Simulation summary

Mg2CdI6 (C2/m), at 8 GPa by r²SCAN+D3(BJ) -> computed smallest direct gap 2.649 eV
POI3 (Pmn2_1) by r²SCAN+D3(BJ) -> computed smallest direct gap 2.381 eV
Pb2HfTiO6 (P4/mmm) by QSGW -> computed smallest direct gap 3.221 eV, median energy of the optical transitions 7.617 eV
Sc2Sb2STe5, two-dimensional structure by HSE -> computed smallest direct gap 1.623 eV
NaCdPS4 (I-4) by evGW0@r²SCAN -> computed smallest direct gap 5.298 eV
ordered Cd0.4Hg0.6S (R3m) by HSE -> computed smallest direct gap 0.948 eV
GaAl3BN5 (R3m), on the lattice of InAl3BN5 by mBJ -> computed smallest direct gap 3.590 eV
Li2Ti7Nb6O30 (P3), -4.5% uniaxial strain along [1-100] by GGA-PBEsol (remark: doubtful: the cell isn't fully relaxed) -> computed smallest direct gap 2.551 eV
YSeO3F (P-1) by vdW-DF-cx -> computed smallest direct gap 4.197 eV
orthorhombic BaTiO3, +1.8% shear strain between [001] and [010] by HISS+SOC -> computed smallest direct gap 5.006 eV; vs lab value: unstrained BaTiO3 (P4mm): smallest direct gap = 3.05 eV (298 K, optical absorption)
Cd5Hg2STe6 (Cm), +2.4% biaxial strain in the (001) plane by B3LYP -> computed smallest direct gap 1.071 eV
Sr2PdO3 (Immm) by vdW-DF-cx -> computed smallest direct gap 0.515 eV
Hg2CdSTe2 (I-4m2), on the lattice of Hg2ZnSTe2 by HSE -> computed smallest direct gap 0.665 eV
SnPt2Se6 (C2/m) by TASK -> computed smallest direct gap 1.454 eV
CaPb2Hf3O9 (Cmmm), at 4.5 GPa by GGA-PBEsol -> computed smallest direct gap 3.114 eV
27H-SiC (P3m1), +1% uniaxial strain along [11-20], other dimensions held by MS1 -> computed smallest direct gap 3.510 eV; vs lab value: unstrained SiC (cubic, F-43m): smallest direct gap = 6.0 eV (300 K)
SrLaF5 (C2/c) by HSE -> computed smallest direct gap 9.166 eV
zircon-type ZrSiO4, -1% biaxial strain in the (110) plane by HSE -> computed smallest direct gap 6.804 eV, energy relative to the unstrained cell 2.487 meV/atom, mean in-plane stress, positive in tension -3.466 GPa
SnGeSi4N8 (Pm), -0.5% uniaxial strain along [100] by mBJ -> computed smallest direct gap 4.034 eV
PbTe (I4/mmm) by HSE -> computed smallest direct gap 1.183 eV; vs lab value: PbTe (rocksalt, Fm-3m): smallest direct gap = 0.32 eV (300 K)
Li2RaGeSe4 (I-42m), -2.4% uniaxial strain along [100], other dimensions held by HSE -> computed smallest direct gap 2.427 eV, hole mass (harmonic mean over directions) 0.809 m_e, energy relative to the unstrained cell 3.106 meV/atom, uniaxial stress, positive in tension -1.543 GPa
NaScTi2O6 (R3) by HSE -> computed smallest direct gap 4.993 eV
MgSn3O4 (P4mm), at 1 GPa by rev-vdW-DF2 -> computed smallest direct gap 1.869 eV
In3GaP4 (I-42m), on the lattice of In3GaAs4 by r²SCAN0 -> computed smallest direct gap 1.724 eV; vs lab value: In0.75Ga0.25P (P63mc): band gap = 1.6 eV (nanostructure, 10 K, photoluminescence assigned to band-to-band emission)
RbKHgTe (F-43m) by RS-DDH -> computed smallest direct gap 2.695 eV
CsKGe2H6 (Pm) by LDA -> computed smallest direct gap 2.247 eV
YBO2Se (Cmc21) by HSE -> computed smallest direct gap 3.884 eV
TiS2 (R-3m) by HSE -> computed smallest direct gap 1.157 eV
Sr2AgO2I (R-3m) by HSEsol -> computed smallest direct gap 3.813 eV
Mg3PbZn2S6 (P1), on the lattice of Mg3HgZn2S6 by evGW@r²SCAN -> computed smallest direct gap 3.602 eV
InGaB2N4 (P1) by HSE -> computed smallest direct gap 3.182 eV
Tl2Cu2ZrSe4 (C2/m), +1% biaxial strain in the (001) plane, other dimensions held by r²SCAN -> computed smallest direct gap 0.316 eV